First-principles data

We ran PBE+D3(BJ) on CaIn2 (No. 194) and found that its density of states within about 0.4 eV of the Fermi level is 0.183 states/eV per atom.
We ran LDA on a sheet of GaInSb2Te6 and found that its formation energy is -0.11 eV/atom.
We ran BLYP on HfMo3O8 (No. 71) and found that its density of states within about 0.4 eV of the Fermi level is 0.472 states/eV per atom, its spin polarisation near the Fermi level is 47.70 % and its largest spin moment on one atom is 1.744 μB.
When Ta3VSe8 (No. 156) is calculated with PBE+D3(BJ), the density is 8.271 g/cm³, the mean distance to the nearest neighbour is 2.568 Å, the lattice constant a is 3.402 Å, the lattice constant c is 24.55 Å and the mean distance from the Ta site to its 6 nearest neighbours is 2.590 Å.
We ran PET-OMAD-S (machine-learned potential) on TaNb4C5 (No. 166) and found that its formation energy is -0.64 eV/atom.
When Li2N2S3O3 (C2) (-1% uniaxial strain along [100]) is calculated with LDA, the energy relative to the unstrained cell is 0.251 meV/atom and the uniaxial stress, positive in tension is -0.660 GPa.
We ran r2SCAN on NaLuMn2O6 (No. 31) and found that its largest spin moment on one atom is 2.880 μB.
We ran TPSS on Ti4Al2CN (No. 164) and found that its density of states at the Fermi level is 0.492 states/eV per atom.
When NaCl-type scandium monoselenide is calculated with PBE+D3(BJ), the formation energy is -1.68 eV/atom.
When a sheet of MoW3O8 is calculated with LAK, the ionization energy is 6.76 eV.
When Ga3AlN2Sb2 (Cm) is calculated with PBEsol, the mean distance from the Sb site to its 4 nearest neighbours is 2.628 Å.
We ran PBEsol on AuCu3-type ThSn3 (Pm-3m) (remark: doubtful) and found that its density of states within about 0.2 eV of the Fermi level is 0.798 states/eV per atom and its mean Fermi velocity is 5.787 10⁵ m/s.
We ran PBEsol on hafnium titanate (No. 166) and found that its calculated smallest direct gap is 1.840 eV.
When 1T-HfSe2 (P-3m1) is calculated with optB88-vdW, the lowest optical phonon at the zone centre (negative if imaginary) is 92.22 cm⁻¹.
When KNi2In9 (P6/mmm) (+1% biaxial strain in the (11-20) plane) is calculated with PBEsol, the lattice constant a is 8.746 Å, the lattice constant c is 4.348 Å, the density is 6.921 g/cm³, the mean distance to the nearest neighbour is 2.799 Å, the shortest distance from K to its first shell of neighbours is 3.814 Å and the longest distance from K to its first shell of neighbours is 4.373 Å. As measured, unstrained KNi2In9 (P6/mmm) has a = 8.791, c = 4.238 Å (293 K, diffraction).
When As2Te2S (No. 160) is calculated with PBE+D3(BJ), the formation energy is -0.04 eV/atom.
When Ag4Cu3Al (Pmm2) (+1% biaxial strain in the (100) plane) is calculated with CHGNet 0.3.0 (machine-learned potential), the volume is 15.5 Å³/atom.
We ran CHGNet 0.3.0 (machine-learned potential) on magnesium silicide (No. 225) and found that its bulk modulus is 57 GPa. As measured, it has a bulk modulus of 55 GPa.
When MnGe3S2Se2 (No. 44) (-3% isotropic strain within the (001) plane) is calculated with MACE-MPA-0 (machine-learned potential), the volume is 20.0 Å³/atom.
We ran PBE on Pt2AlO4 (No. 227) (remark: doubtful) and found that its density of states within about 0.4 eV of the Fermi level is 0.995 states/eV per atom.
We ran PBE on MgCuPBr (No. 123) and found that its density of states within about 0.2 eV of the Fermi level is 0.624 states/eV per atom and its mean Fermi velocity is 4.125 10⁵ m/s.
When GaAl3N4 (Cm) (-2.25% biaxial strain in the (001) plane) is calculated with PBEsol, the longest distance from N to its first shell of neighbours is 1.933 Å and the strain normal to the (001) plane is 1.587 %.
When Ca2TeO5 (C2/c) is calculated with PBE (remark: doubtful: it includes the strain energy of another functional's geometry), the formation energy is -1.96 eV/atom.
When Fe2CoPtB2 (No. 8) is calculated with SevenNet-0 (machine-learned potential), the volume is 10.0 Å³/atom.
We ran PBE on PbCd2F6 (No. 139) and found that its volume is 14.9 Å³/atom.
We ran PET-OMAD-S+D3(BJ) (machine-learned potential) on MgZnO2 (No. 123) (-0.8% [110] uniaxial strain) and found that its volume is 9.3 Å³/atom.
We ran r2SCAN on ZnGa2S4 (C2) and found that its calculated band gap is 2.87 eV.
We ran PBE on Ca2MgPbGe2 (No. 115) (+1.2% isotropic strain within the (110) plane) and found that its lattice constant a is 5.062 Å, its lattice constant c is 6.897 Å, its density is 4.294 g/cm³, its mean distance to the nearest neighbour is 3.054 Å, its shortest distance from Ca to its first shell of neighbours is 3.090 Å and its longest distance from Ca to its first shell of neighbours is 3.612 Å.
We ran PBE on Fe2CoPd (No. 123) (-4.5% isotropic strain within the (001) plane) and found that its lowest optical phonon at the zone centre (negative if imaginary) is 106.9 cm⁻¹.
When a sheet of InTeI (uniaxial ε = +1.5% along the shortest lattice translation) is calculated with RPBE, the calculated smallest direct gap is 1.893 eV.
When AlB3N3P (P-6m2) is calculated with rev-vdW-DF2, the hole mass (harmonic mean over directions) is 0.535 m_e.
We ran GFN1-xTB (tight binding) on titanium(II) sulfide (No. 187) (+2% [0001] uniaxial strain) (remark: without LO-TO splitting) and found that its highest zone-center phonon frequency is 280 cm-1.